Calculated properties

Within PBEsol, Ta7Pt (#139) (-0.5% [100] uniaxial strain) (remark: without LO-TO splitting) is found to have an ω_max(Γ) of 190 cm^-1.
Within LC-ωPBE, ordered AlP0.25As0.75 (#160) (at 4 GPa) is found to have a computed electronic band gap of 6.87 eV.
Within PET-OMat-S (machine-learned potential), ScTa2Fe3 (#123) is found to have a maximum phonon frequency at Γ (simulation cell) of 280.4 cm^-1.
Ta2Nb4Mo5W (Cm) was studied in SevenNet-l3i5 (machine-learned potential), where its transverse sound velocity vt of the polycrystalline aggregate equals 1.978 km s⁻¹ and its Debye temperature (elastic) equals 259.4 K.
Within r2SCAN, NbRuSi (#107) is found to have a phonon-induced electrical resistivity parallel to the basal plane at 300 K of 40.44 uOhm cm, a phonon-induced electrical resistivity in the c direction at 300 K of 57.45 uOhm cm, an electron-phonon coupling constant λ of 0.720 and an electron mean free path (EMFP) at 300 K of 2.909 nm.
Within PET-MAD-S 1.6 (machine-learned potential), V2Pt3Ir3 (#187) is found to have a mean atomic volume of 14.2 Å3/atom.
Within evGW0@PBEsol, Ge3Se4O2 (P1) is found to have a computed direct band gap of 2.761 eV.
Within HISS, ZrTa3Nb4 (#123) is found to have a mean atomic volume of 18.6 Å3/atom.
La4Sc2O9 (#156) (at the lattice parameters of La4Y2O9) was studied in r2SCAN, where its computed direct band gap equals 3.441 eV.
tin monophosphide (#12) was studied in SCAN+rVV10, where its ΔHf equals 0.07 eV/atom.
Within r2SCAN, CsCl-type iron monosilicide is found to have a unit-cell parameter a of 2.728 Å, a mass per unit volume of 6.865 g/cm^3, a ⟨dNN⟩ of 2.362 Å and a shortest Fe–X distance (X any atom) of 2.362 Å. Measurements on FeSi (P213) find a density of 6.17 g/cm³. Measurements on FeSi (Pm-3m) find a = 2.77 Å (film, X-ray diffraction).
Within PBEsol, ordered Cd0.6Mg0.4Se0.2Te0.8 (#119) is found to have a lowest zone-centre optic mode frequency (negative when imaginary) of 29.88 cm^-1.
Mn2GaGe (#107) was studied in AM05 (remark: doubtful: the result may owe much to the strain of another method's geometry), where its density of states within about 0.2 eV of the Fermi energy equals 0.923 states/eV per atom, its mean Fermi speed equals 2.617 10⁵ m/s, its spin polarization near EF equals -26.31 % and its max. atomic spin moment ms equals 2.857 Bohr magnetons.
Ga2NSb (#26) (+1.2% [100] uniaxial strain) was studied in PET-OMat-S (machine-learned potential), where its mean atomic volume equals 19.4 Å3/atom.
Within r2SCAN+SOC, Pt2Cu5Ni (#139) ((100) biaxial strain, ε = +2%) (remark: doubtful: the average over energy may be far from the value at the Fermi level itself, and can even change the other way) is found to have a density of states within about 0.2 eV of the Fermi energy of 0.683 states/eV per atom.
Sr2PtPd3 (#166) ((10-10) biaxial strain, ε = +0.8%) was studied in HSE06, where its density of states within about 0.2 eV of the Fermi energy equals 0.301 states/eV per atom, its strain energy Es equals 1.206 meV per atom and its mean in-plane stress (negative in compression) equals 1.194 GPa.